First-principles data

formula, symmetry, system, expt., method, remark, result
CoCu, R-3m, "(11-20) surface, 6.2 Å film", -, DFT (PBEsol), -, electronic DOS in a window of about ±0.2 eV centered on the Fermi energy 0.768 states/eV per atom; spin polarization around the Fermi energy -61.59 %; maximum local spin moment 1.865 Bohr magnetons
SrAu₁₀Zn₂, No. 2, "neutral antisite Zn on the Au sublattice (Zn_Au) (14-fold site), 26 atoms per supercell", -, DFT (PBEsol), -, electronic DOS in a window of about ±0.4 eV centered on the Fermi energy 0.297 states/eV per atom
Cu4SiGeTe6, Cm, -, -, PET-MAD-S 1.6 (machine-learned potential), -, S-wave velocity of the polycrystalline material 1.990 km/s; Debye temperature from elastic constants 222.4 K
La2Ir4InGa3, P-4m2, "Tl substituting for In, 1 in 4", -, HSE06 hybrid DFT, -, electronic DOS in a window of about ±0.4 eV centered on the Fermi energy 0.357 states/eV per atom
manganese pyrovanadate, No. 2, "neutral antisite vanadium on the Mn sublattice, 66 atoms per supercell", -, r2SCAN meta-GGA, -, average nearest-neighbor outward relaxation at the defect site -0.150 Å; maximum host-atom displacement Δr_max 0.477 Å
AuF2, Cmce, "sheet, 2 layers", -, DFT-LDA, -, work function φ 6.0 eV
CeNiSb₂, No. 129, "neutral Ce vacancy (V_Ce), relative to the pure elements, supercell of 32 atoms", -, DFT (PBEsol), -, defect formation energy 3.8 eV
ZrCoCu₂, No. 139, -, -, r2SCAN meta-GGA, -, Debye temperature from elastic constants 330.4 K
Pd₃Sb₂, No. 72, -, -, HSEsol, -, electronic DOS in a window of about ±0.4 eV centered on the Fermi energy 0.315 states/eV per atom
Co₂PtNi, No. 139, -, -, r²SCAN+rVV10, doubtful: it includes the strain energy of another functional's geometry, enthalpy of formation -0.1 eV atom⁻¹
LaCo₂Zn₅, No. 71, "(010)-oriented surface, film 7.2 angstroms in thickness", -, r²SCAN+rVV10, doubtful, electronic DOS in a window of about ±0.2 eV centered on the Fermi energy 0.566 states/eV per atom
ordered LiSr₀.₅Ca₀.₅MgSiN₃, No. 5, -, -, DFT (PBEsol), -, enthalpy of formation -1.1 eV atom⁻¹
6R-tantalum diselenide, -, "Hf-for-Ta substitution (Hf_Ta) (site 2 of 2), doped with 12.5% hafnium", -, TASK, "doubtful: the cells may differ in a second way, such as a distortion that only some of them made, so their differences needn't come from the stated change", electronic DOS in a window of about ±0.4 eV centered on the Fermi energy 0.417 states/eV per atom
cesium hexabromouranate(IV), No. 225, "(111)-oriented surface, film 19.1 angstroms in thickness", -, PET-OMat-S (machine-learned potential), -, surface energy σ 0.0 J/m²
Zr₃Ti₄N₇, No. 166, -, -, DFT (PBEsol), -, second-order elastic constant C33 479.1 GPa; second-order elastic constant C44 209.4 GPa; Poisson's ratio ν_H in the Hill approximation 0.238
Pt₂In₃, No. 164, "Hg-for-In substitution (Hg_In) (11-fold site), 1 of 18 replaced", -, DFT (PBEsol), -, electronic DOS in a window of about ±0.4 eV centered on the Fermi energy 0.252 states/eV per atom
Li₃Hg₂In₃Se₆S₂, No. 1, -, -, HSE06 hybrid DFT, -, D_calc 5.175 g/cc; mean nearest-neighbour distance 2.512 Å; lattice parameter a 5.965 Å; cell parameter along the b axis 5.995 Å; cell length c 11.71 Å; average bond length from Se to its 4 closest atoms 2.601 Å
In₆Al₂N₅P₃, No. 8, -, -, DFT (PBEsol), -, electronic DOS in a window of about ±0.4 eV centered on the Fermi energy 0.039 states/eV per atom
WRu₅Al₄, No. 123, "(110)-oriented surface, film 8.4 angstroms in thickness", -, DFT (PBEsol), -, computed energy band gap 0.0 eV
ordered Cd₀.₂₅Hg₀.₇₅Se₀.₂₅S₀.₇₅, No. 160, -, -, mBEEF, -, atomic volume 27 Å3/atom
ZrTi2Se6, C2/m, "sheet, 1 layer", -, HISS+SOC, -, computed energy band gap 0.6 eV
K₃Au₃As₂, No. 166, "neutral antisite Au on the As sublattice (Au_As), 32 atoms per supercell", -, PBEsol+D3(BJ), -, computed largest E_g near the Fermi energy 0.662 eV; computed HOMO-LUMO gap 0.662 eV
hexagonal Laves phase HfFe₂, -, -, HfFe2 (Fd-3m): net moment 1.12 μB/atom (at 4.2 K), r²SCAN+rVV10, -, total magnetic moment per atom 1.2 Bohr magnetons per atom
Hf3BSe3, P21/m, "(010) surface, 8.9 Å film", -, BEEF-vdW, -, computed energy band gap 0.0 eV